Formula, Space group, Case, Theory, Remark, Result, expt.
full-Heusler VFe2Al, -, -, PBE, -, lattice constant a 5.719 Å; calculated density 6.734 g/cm^3; average nearest-neighbor distance 2.476 Å; shortest Fe–neighbor distance in the first coordination shell 2.476 Å; largest Fe–ligand distance in the first coordination shell 2.476 Å, a = 5.763 Å (powder X-ray diffraction)
B1 niobium carbide, -, "(001) biaxial strain, ε = -1.6%", LDA, -, DOS within ~0.2 eV of E_F 0.346 states/eV per atom; mean magnitude of the group velocity on the Fermi surface 8.395 10⁵ m/s; elastic strain energy 15.36 meV/atom; avg. in-plane stress (+ = tension) -14.59 GPa, -
Ga2TeSe, P-6m2, P-6m2 order with 5% unlike pairs, SCAN, doubtful: it includes the strain energy of another functional's geometry, formation enthalpy -0.45 eV atom⁻¹, -
zinc silicate, I-42d, "(001) biaxial strain, ε_∥ = +1.5%, ε_⊥ = 0", r2SCAN, doubtful, orientationally averaged effective hole mass (harmonic average) 2.864 mₑ, -
CsCl-type MgPd, Pm-3m, -, PBE, -, DOS within ~0.2 eV of E_F 0.428 states/eV per atom; Drude plasma energy ħω_p averaged over directions 7.560 eV; direction-averaged resistivity scaling figure of merit (ρ_0λ) 8.140 10⁻¹⁶ Ω m², -
wurtzite zinc sulfide, P6_3mc, -, r2SCAN, -, calculated E_gap 2.79 eV, "band gap = 3.91 eV (2H, 2 K, gap at Gamma)"
TiGeO4, Pmmm, uniaxial strain ∥ [100]: -1%, WC, -, conduction-band effective mass 0.48 mₑ, -
α-magnesium chloride, R-3m, -, PBE+D3(BJ), -, bulk modulus 23 GPa, -
Hf3Ta2, P3m1, -, PBEsol, -, formation enthalpy 0.21 eV atom⁻¹, -
Ag2PbO2, C2/c, -3% uniaxial strain along [100], WC, doubtful, orientationally averaged effective hole mass (harmonic average) 0.958 mₑ, -
OsFeSb3As, Pm, "under uniaxial strain of +3% in the [010] direction, other dimensions fixed", PBE, -, calculated E_gap 0.00 eV, -
NiCoAl2, P4/mmm, at the lattice parameters of RuCoAl2, SCAN, -, magnetic moment 0.20 μB per atom, -
VN, P4/nmm, -, rSCAN, -, DOS at E_F 0.691 states/eV per atom; mean magnitude of the group velocity on the Fermi surface 4.847 10⁵ m/s; energy relative to the rock-salt phase -18.13 meV/atom, -
PbSi5C2Ge4, Cm, -, PET-OMat-S (machine-learned potential), -, lowest Γ-point phonon frequency excluding acoustic modes (imaginary reported as negative) 69.29 cm⁻¹, -
Ta3VO10, Pm, -, PBEsol, -, orientationally averaged effective hole mass (harmonic average) 3.329 mₑ, -
Ta4C3Si, P6_3/mmc, -, PBE+rVV10L, -, DOS within ~0.4 eV of E_F 0.363 states/eV per atom, -
Zn3SSe2, I-4m2, -, optB88-vdW, -, orientationally averaged effective hole mass (harmonic average) 0.273 mₑ, -
BaSr2Ge3O9, P4/mmm, "(110) biaxial strain, ε = +4.5%", r2SCAN, -, (110) out-of-plane strain -1.749 %, -
LaMn2Ge2, I4/mmm, -, SevenNet-0 (machine-learned potential), -, average volume per atom 18.3 Å³ per atom, -
Pb2HfTiO6, P4mm, -, SCAN, -, calculated min. direct gap 3.225 eV, -
MgCdZnS3, P3m1, -, PBE, doubtful, orientationally averaged effective hole mass (harmonic average) 0.661 mₑ, -
CoAgSi2, Pmc2_1, "(100) biaxial strain, ε = -1%", PBEsol, -, lattice constant a 3.400 Å; b 6.032 Å; lattice parameter c 5.322 Å; calculated density 6.785 g/cm^3; average nearest-neighbor distance 2.312 Å; shortest Co–neighbor distance in the first coordination shell 2.241 Å, -
Pb4SeTe3, R-3m, -2.4% biaxial strain in the (0001) plane, LDA, -, calculated E_gap 0.00 eV, -
MoP2, P63/mmc, -, PET-OMAD-S (machine-learned potential), without LO-TO splitting, highest-frequency Γ mode without LO–TO splitting 538 cm⁻¹, -
Li2PtCd, F-43m, at the lattice parameters of Li2PtGa, r2SCAN, -, DOS within ~0.2 eV of E_F 0.260 states/eV per atom; mean magnitude of the group velocity on the Fermi surface 9.223 10⁵ m/s; elastic stiffness c11 141.0 GPa; elastic stiffness c12 141.7 GPa; elastic stiffness c44 44.10 GPa, -
V4CN3, Pm-3m, uniaxial strain ∥ [001]: -3.6%, PBEsol, -, average volume per atom 8.3 Å³ per atom, -
ordered W0.5Mo0.5Se0.25Te1.75, Pm, -, PBE+D3(BJ), -, DOS within ~0.4 eV of E_F 0.321 states/eV per atom, -
PbHgTe2, R-3m, -, PET-OMat-S (machine-learned potential), -, lowest Γ-point phonon frequency excluding acoustic modes (imaginary reported as negative) 26.49 cm⁻¹, -
Bi2MnFeO6, P4/mmm, under 4 GPa, PW91, -, magnetic moment 0.66 μB per atom, -
HgZn2S3, P3m1, +1% biaxial strain in the (0001) plane, Stillinger-Weber (force field), -, elastic strain energy 1.814 meV/atom; avg. in-plane stress (+ = tension) 1.362 GPa, -
Mg2PdZn, P4/mmm, "under uniaxial strain of -3% in the [110] direction, other dimensions fixed", PBE, doubtful, mean magnitude of the group velocity on the Fermi surface 9.831 10⁵ m/s; elastic strain energy 7.499 meV/atom, -
Fe6GaSb, P-6m2, non-spin-polarized, PBEsol, doubtful: it includes the strain energy of another functional's geometry, energy difference E − E(FM start) 258.2 meV per Fe atom, -